When a sheet of MoSSe (+1% biaxial strain in its plane) is calculated with Stillinger-Weber (force field) (remark: without LO-TO splitting), the highest Γ-point phonon frequency is 480 cm^-1. When Zn₃SiS [P3m1] is calculated with MACE-MPA-0 (machine-learned potential), the volume per atom is 19.8 Å^3/atom. We ran DFT-LDA on Mo₃WS₈ [Imm2] (+1% biaxial strain in the (010) plane) and found that its hole conductivity effective mass (directional harmonic mean) is 0.602 m0, its energy relative to the unstrained structure is 3.208 meV/atom and its half-trace of the in-plane stress tensor (compression negative) is 2.971 GPa. When CaCo₃Pt₄O₁₂ [Im3̄] is calculated with r2SCAN meta-GGA, the maximum local spin moment is 2.580 μ_B. When Ag₃In₃Sn₂ [Pm] is calculated with DFT (PBEsol), the ρ_calc is 8.232 g/cm³, the average nearest-neighbor distance is 2.807 Å, the cell parameter a is 5.600 Å, the lattice parameter b is 4.477 Å, the lattice parameter c is 7.289 Å and the conventional unit-cell parameter β is 91.74 degrees. We ran DFT-LDA on Ag₆GeCrS₈ [Pm] (+1% biaxial strain in the (010) plane) (remark: doubtful: the gap is so narrow that the bands may be crossed or inverted) and found that its computed E_g is 0.13 eV. We ran DFT (PBEsol) on Al₈P₃NAs₄ [R3m] and found that its volume per atom is 20.0 Å^3/atom. When Lu₂Gd₂C₇ [P2₁/c] is calculated with PBE+U, the cell parameter a is 3.680 Å, the lattice parameter b is 13.73 Å, the lattice parameter c is 6.504 Å and the conventional unit-cell parameter β is 106.3 degrees. When AgInTe₂ [I4̄2d] is calculated with HSE06@PBE, the computed E_g is 0.85 eV. In experiments on it, the band gap is 0.96 eV (chalcopyrite). When SnPtS₂Se₂ [P2/m] is calculated with HSE06 hybrid DFT, the computed direct gap E_g,dir is 1.165 eV. When pyrargyrite (Ag₃SbS₃) is calculated with r2SCAN meta-GGA, the volume per atom is 22.8 Å^3/atom. Measurements on it find a volume of 21.91 Å³/atom (diffraction). We ran PET-OMat-S (machine-learned potential) on SnGe₂Si₇ [R3m] (remark: without LO-TO splitting) and found that its highest Γ-point phonon frequency is 463 cm^-1. When CdHgS₂ [P3m1] (+1% uniaxial strain along [11-20]) is calculated with HSE03, the computed E_g is 0.90 eV. When SiC [Cm] (+1.6% uniaxial strain along [010], other dimensions held) is calculated with MACE-MPA-0 (machine-learned potential), the energy relative to the unstrained structure is 2.124 meV/atom and the stress along the uniaxial loading direction (positive for tension) is 3.831 GPa. When OsPb [P2₁3] is calculated with DFT (PBEsol), the Voigt–Reuss–Hill shear modulus is 31.52 GPa, the polycrystalline Young's modulus (Hill) is 88.72 GPa, the elastic stiffness constant C11 is 207.9 GPa, the elastic stiffness constant C12 is 135.5 GPa, the elastic stiffness constant C44 is 28.74 GPa and the Hill-averaged Poisson ratio is 0.407. When Ge₂Bi₂Te₅ [R3m] (-1.5% uniaxial strain along [1-100]) is calculated with DFT-LDA, the energy relative to the unstrained structure is 1.359 meV/atom and the stress along the uniaxial loading direction (positive for tension) is -0.963 GPa. We ran DFT (PBE) on Sr2RuNbO6 [P4/mmm] (+0.8% biaxial strain in the (110) plane) and found that its cell parameter a is 4.036 Å, its lattice parameter c is 8.037 Å, its ρ_calc is 5.901 g/cm³, its average nearest-neighbor distance is 2.143 Å, its minimum first-shell distance around Nb is 1.968 Å and its distance from Nb to its farthest first-shell neighbor is 2.018 Å. We ran DFT (PBEsol) on MgZnO2 [Pm] (+2.25% shear strain between [001] and [010]) and found that its energy relative to the unstrained structure is 0.686 meV/atom and its shear stress τ is 0.822 GPa. When SnGeSiO6 [P2] is calculated with HSE06@PBE, the computed E_g is 4.56 eV. We ran MACE-MPA-0 (machine-learned potential) on Zr2V3W4Mo [Cmm2] (+1% uniaxial strain along [010]) and found that its energy relative to the unstrained structure is 1.112 meV/atom and its stress along the uniaxial loading direction (positive for tension) is 2.204 GPa. When β1-Ni₃Si is calculated with DFT (PBE) (remark: doubtful), the N(E) within ~0.2 eV of E_F is 0.465 states/eV per atom. When Mg₄STe₃ [P4̄m2] (+1.5% biaxial strain in the (001) plane) is calculated with DFT (PBE) (remark: without LO-TO splitting), the highest Γ-point phonon frequency is 297 cm^-1. When FeTe [Cmcm] is calculated with rSCAN, the total magnetic moment per atom is 0.00 μ_B/atom. When AlAs (+4.5% shear strain between [110] and [001]) is calculated with r2SCAN meta-GGA, the computed direct gap E_g,dir is 2.365 eV. In the lab, unstrained AlAs (F-43m) shows a smallest direct gap of 3.13 eV (Gamma-Gamma).